Simulation summary

H8NC3Cl (space group P2_1/c, monoclinic), uniaxial strain ε = -1.2% along [010]; GGA-PBEsol; calculated band gap Eg: 5.65 eV
La2Mg2Sb2P (space group I4/mmm, tetragonal); MACE-MPA-0 (machine-learned potential); lowest zone-centre optic mode frequency (negative when imaginary): -69.45 cm-1
AsSb (space group Fm-3m); HSE06+D3(BJ); calculated band gap Eg: 0.00 eV; vs observed: AsSb (R3m): band gap 0 eV (metallic, no gap)
ScNbO4 (scandium niobate) (space group Cmmm, orthorhombic); GGA-PBEsol; lowest zone-centre optic mode frequency (negative when imaginary): -113.1 cm-1; average high-frequency dielectric constant: 5.827; long-wavelength index of refraction (isotropic average): 2.414
BaSbAsO6 (space group P-31m); r2SCAN meta-GGA; density: 5.393 g/cm³; mean nearest-neighbour (NN) spacing: 2.011 Å; cell length a: 5.110 Å; unit cell dimension c: 11.71 Å; average of the 6 shortest interatomic distances from the Ba site: 2.693 Å
FeRh5 (space group P4/mmm, tetragonal); WC (remark: not the ground state; doubtful); E_MCA (positive: easy axis, negative: easy plane): -0.029 meV per atom; E_MCA/V (easy axis positive): -0.359 MJ/m³
MnBa2S3 (space group Pnma, orthorhombic); HSE06 hybrid DFT (remark: not the ground state); density: 4.269 g/cm³; mean nearest-neighbour (NN) spacing: 2.671 Å; cell length a: 12.12 Å; unit-cell parameter b: 4.295 Å; unit cell dimension c: 12.73 Å; average of the 4 shortest interatomic distances from the Mn site: 2.438 Å; vs observed: a = 8.824, b = 4.341, c = 17.136 Å (25 K, diffraction, on the paper's own axes)
BiAsO4 (space group I41/amd); HSE06 hybrid DFT; median photon energy hν for optical transitions: 8.977 eV